r²SCAN run on GaBr2I in P63/mmc finished: formation energy per atom = -0.40 eV per atom
GGA-PBEsol run on GaAl2N3 in P3m1, P = 3 GPa (remark: without LO-TO splitting) finished: highest optical phonon frequency at Γ = 786 cm-1
r²SCAN run on Ag4Li2InGa in P4/mmm finished: crystal density = 7.825 g/cm³, average distance from each atom to its closest neighbor = 2.756 Å, lattice parameter a = 4.460 Å, lattice parameter c = 6.719 Å, average Li-site bond length (12 nearest neighbors) = 2.914 Å
PET-OMat-S+D3(BJ) (machine-learned potential) run on chalcopyrite ZnSnAs2, -2.4% strain applied along the [001] axis finished: E_strain = 2.137 meV per atom, σ_uniaxial (tensile > 0) = -1.112 GPa
r²SCAN run on Mg2CdHgS2Se2 in Pmm2 finished: frequency of the highest optical mode at Γ in the computed cell = 335.8 cm-1, enthalpy of mixing ΔH_mix from the Pmm2 end members Cd3HgS2Se2 and Mg3HgS2Se2 = 0.842 meV per atom
rVV10 run on TaTiNb4Si4 in P4/m, (001)-plane biaxial strain: +0.5% finished: DOS within ~0.2 eV of EF = 0.563 states/eV per atom
AK13 run on InAl2N3 in P3m1 finished: mean electronic dielectric constant ε∞ = 4.864, zero-frequency electronic refractive index (directional average) = 2.206
HSE run on Sr2RuGa in R3m, at 1.5 GPa finished: calculated VBM–CBM gap = 0.00 eV
GGA-PBEsol run on BiTeF in P63mc, +2% biaxial strain in the (0001) plane (remark: without LO-TO splitting) finished: highest optical phonon frequency at Γ = 201 cm-1
GGA-PBEsol run on Sc4In2AsTe in Cmmm finished: cell volume per atom = 23.3 Å3/atom
LDA run on ScPdNi4 in F-43m, +1.5% uniaxial strain along [110] finished: calculated VBM–CBM gap = 0.00 eV
PET-OMat-S (machine-learned potential) run on Al4P3Sb in I-42m finished: formation energy per atom = -0.47 eV per atom
PET-MAD-S 1.6 (machine-learned potential) run on NaLiMgS2 in P3m1 (remark: without LO-TO splitting) finished: highest optical phonon frequency at Γ = 404 cm-1
HSE run on WTaRuNi in Pmmm finished: lowest zone-centre optic mode frequency (negative when imaginary) = 100.8 cm-1
WC run on D1a WNi4 finished: DOS within ~0.4 eV of EF = 1.013 states/eV per atom
HSE run on Cs2Ag2HfSeS3 in P1 finished: cell volume per atom = 30.9 Å3/atom
HSE run on Ba2SnGe in C2 finished: cell volume per atom = 36.5 Å3/atom
CHGNet 0.3.0 (machine-learned potential) run on Al2In2PAs3 in C2/m, (001)-plane biaxial strain: +2.4% finished: cell volume per atom = 21.9 Å3/atom
GGA-PBEsol run on Ru5TiSi4 in P4/mmm finished: DOS within ~0.2 eV of EF = 0.224 states/eV per atom, Hill-averaged shear modulus GH = 114.7 GPa, Hill-averaged Young's modulus = 300.9 GPa, C11 = 486.5 GPa, C12 = 142.8 GPa, C13 = 164.0 GPa
GGA-PBEsol run on Ag5Cu3 in P4/mmm finished: cell volume per atom = 14.7 Å3/atom
rVV10 run on InS in C2/m finished: cell volume per atom = 27.5 Å3/atom [observed: InS (Pnnm): volume 23.29 Å³/atom (diffraction)]
LDA run on Mg2CoAg in P4/mmm finished: cell volume per atom = 14.7 Å3/atom
GGA-PBEsol run on Be2HgZnTe4 in P3m1 finished: formation energy per atom = -0.24 eV per atom
WC run on MgCd2Zn2O5 in Imm2 finished: formation energy per atom = -1.54 eV per atom